Computed values

Q: What does HSE06 give for chalcopyrite CuGaTe<sub>2</sub> (temperature: 300)?
A: The lattice thermal conductivity along the c axis at 300 K (BTE, HSE06) is 10.23 W/m-K.
As measured, it has a thermal conductivity of 0.064 W/(cm K), or 6.4 W/(m K) (chalcopyrite).

Q: What does r2SCAN give for SSc<sub>5</sub>Se<sub>4</sub> (space group I4/m)?
A: The cell volume per atom is 19.9 Å^3/atom.

Task: estimate the PBEsol result for AlCCr<sub>2</sub> MAX phase (wavelength: 633, thickness: 10).
Answer: mean absorption cross section per unit volume of a small sphere in water at wavelengths from 400 to 700 nm 9.9 μm² per μm³, mean absorption cross section per unit volume of a small sphere in water at wavelengths from 700 to 1350 nm 7.0 μm² per μm³ and mean imaginary relative permittivity ε″ due to interband transitions in the 800–2500 nm range 24.5

Q: What does r2SCAN, at 300 K with vibrations give for the yttrium gallium oxide Y<sub>3</sub>Ga<sub>5</sub>O<sub>12</sub> (space group Ia-3d)?
A: The phonon-corrected volume V at 300 K from the r2SCAN meta-GGA is 11.70 Å^3/atom.
Measurements on it find a volume of 11.55 Å³/atom (diffraction).

Q: What does r2SCAN+D4 give for the (001) surface of TmOI (space group P4/nmm)?
A: The surface energy is 0.10 J/m².

Q: What does Boltzmann equation in PET-OMat, on a structure that the potential relaxed and DFT didn't give for CuO<sub>6</sub>SbV (space group Pc) (temperature: 300) (remark: without scattering by spins)?
A: The mean lattice thermal conductivity κ<sub>L</sub> at 300 K (BTE, machine learning potential) is 3.48 W/m-K, the lattice thermal conductivity along the most conductive direction at 300 K from the Boltzmann transport equation with a machine-learned potential is 3.88 W/m-K, the lattice thermal conductivity along the least conductive direction at 300 K (BTE, machine-learned potential) is 3.20 W/m-K, the κ<sub>ph</sub> anisotropy ratio (max/min, 300 K, MLFF + BTE) is 1.21, the isotopically pure mean κ<sub>L</sub> at 300 K (MLIP, BTE) is 3.49 W/m-K and the κ<sub>lat</sub> (a axis, 300 K, MLIP-BTE) is 3.36 W/m-K.

Q: What does r2SCAN give for the hafnium titanium nitride HfTiN (space group Pmn2<sub>1</sub>)?
A: The modulus of rigidity is 115 GPa and the Young's modulus is 290 GPa.

Task: estimate the r2SCAN result for a (10-12)-oriented surface of scandium selenide ScSe (space group P6<sub>3</sub>/mmc).
Answer: workfunction 2.93 eV

Task: estimate the r2SCAN+rVV10 result for Mg<sub>3</sub>S<sub>2</sub>Se (space group Cc).
Answer: mass per unit volume 2.54 g/cm³, formation energy with respect to competing phases 48 meV per atom and cohesive energy of the solid 3.95 eV atom⁻¹

Q: What does HSE06+D3 give for Bi<sub>2</sub>Pb<sub>2</sub>SeTe<sub>4</sub> (space group P-3m1)?
A: The theoretical bandgap is 0.71 eV.

Task: estimate the r2SCAN result for C<sub>2</sub>SZr<sub>3</sub> (space group P6<sub>3</sub>/mmc).
Answer: mass per unit volume 6.19 g/cm³, formation energy with respect to competing phases -7 meV per atom, cohesive energy of the solid 7.25 eV atom⁻¹ and D(E<sub>F</sub>) 0.18 per eV per atom

Q: What does G₀W₀@r2SCAN give for pyroxene-type BiGaO<sub>3</sub>?
A: The hole Fermi-surface complexity factor from one-shot GW is 2.0, the G0W0 hole effective mass along the lightest direction is 1.14 m_0, the G0W0 hole effective mass along the heaviest direction is 1.59 m_0, the assured Fermi surface complexity factor for holes from G0W0 is 1.7 and the assured valence-band density of states effective mass in the G0W0 approximation is 1.81 m_0.